Computed values

- RbBe2F5 (C2): DFT-HSE06 volume 15.0 Å³ per atom [experiment: RbBe2F5 (P1): volume = 14.31 Å³/atom (diffraction)]
- orthorhombic HfTaNbC3 (No. 44), [100] axis strained uniaxially by -1%: DFT-PBEsol volume 11.3 Å³ per atom
- CsBrF2 (R-3m): r2SCAN-L volume 30.8 Å³ per atom
- KLiBe2Bi2 (P-3m1): DFT-r2SCAN volume 23.4 Å³ per atom
- rhombohedral calcium thioaluminate (No. 166): r2SCAN+D3(BJ) volume 22.0 Å³ per atom
- Ca6Al2N (C2/m): MACE-MPA-0 (machine-learned potential) volume 27.8 Å³ per atom
- KLiS (P4/nmm): LAK volume 21.5 Å³ per atom
- tetragonal LaYNb4Ru6 (No. 139): r2SCAN+SOC volume 17.7 Å³ per atom
- GaAlTe2Se (Cc): DFT-HSE06 volume 30.6 Å³ per atom
- Nb2Au (P-1): DFT-r2SCAN volume 17.8 Å³ per atom
- monoclinic InGa3NAs3 (No. 8): DFT-HSE06 volume 20.9 Å³ per atom
- cubic IrPdCuAl (No. 216): r2SCAN+rVV10 volume 13.2 Å³ per atom
- chalcopyrite MgSnAs2: PET-OMAD-S (machine-learned potential) volume 27.6 Å³ per atom
- rhombohedral KNa2BiBr6 (No. 146), under biaxial strain of +1.6% in the (0001) plane: DFT (LDA) volume 31.2 Å³ per atom
- Sr2SnO4 (Cmce): LDA+U volume 14.3 Å³ per atom
- zinc silicate-III, under biaxial strain of -0.5% in the (010) plane: DFT-r2SCAN volume 12.3 Å³ per atom [experiment: unstrained Zn2SiO4 (R-3): volume = 12.52 Å³/atom (diffraction)]
- LiCuInAlTe4 (I-4), +2% uniaxial strain along [110]: PET-MAD-S 1.6 (machine-learned potential) volume 30.2 Å³ per atom
- orthorhombic RbAuH2I4 (No. 23): DFT-r2SCAN volume 34.5 Å³ per atom
- Zr6ZnP2 (P-62m): PET-OMat-S (machine-learned potential) volume 19.2 Å³ per atom
- tetragonal RuPt2Al3 (No. 123): DFT-PBEsol volume 13.8 Å³ per atom
- rhombohedral BaNiCl6 (No. 166): DFT (LDA) volume 21.8 Å³ per atom
- tetragonal Hf5W (No. 123): r2SCAN+SOC volume 21.1 Å³ per atom
- tetragonal Rb2MnGeS4 (No. 121): SevenNet-l3i5 (machine-learned potential) volume 27.0 Å³ per atom
- CuAlTe2 (R3m), +1.5% uniaxial strain along [1-100]: PET-OMAD-S (machine-learned potential) volume 27.2 Å³ per atom
- rhombohedral BeCd3TeSe3 (No. 160): DFT-HSE06 volume 27.0 Å³ per atom
- triclinic C2F6O3 (No. 2), at a pressure of 3 GPa: r2SCAN+D3(BJ) volume 10.3 Å³ per atom [experiment: C2F6O3 (P-1) at ambient pressure: volume = 12.73 Å³/atom (diffraction)]
- Mg3V2O8 (Cmce), +1.5% biaxial strain in the (100) plane: MACE-MPA-0 (machine-learned potential) volume 11.7 Å³ per atom
- Zr2GaN (P63/mmc): DFT-PBEsol volume 15.7 Å³ per atom
- tetragonal InCuAsO4 (No. 82): DFT-PBEsol volume 14.0 Å³ per atom
- rhombohedral ordered In0.25Ga0.75Sb (No. 160): DFT (LDA) volume 29.3 Å³ per atom
- AgIn2 (Fm-3m): rSCAN volume 24.0 Å³ per atom [experiment: AgIn2 (I4/mcm): volume = 22.17 Å³/atom (diffraction)]
- monoclinic Na2LiN9 (No. 12): DFT-PBEsol volume 13.0 Å³ per atom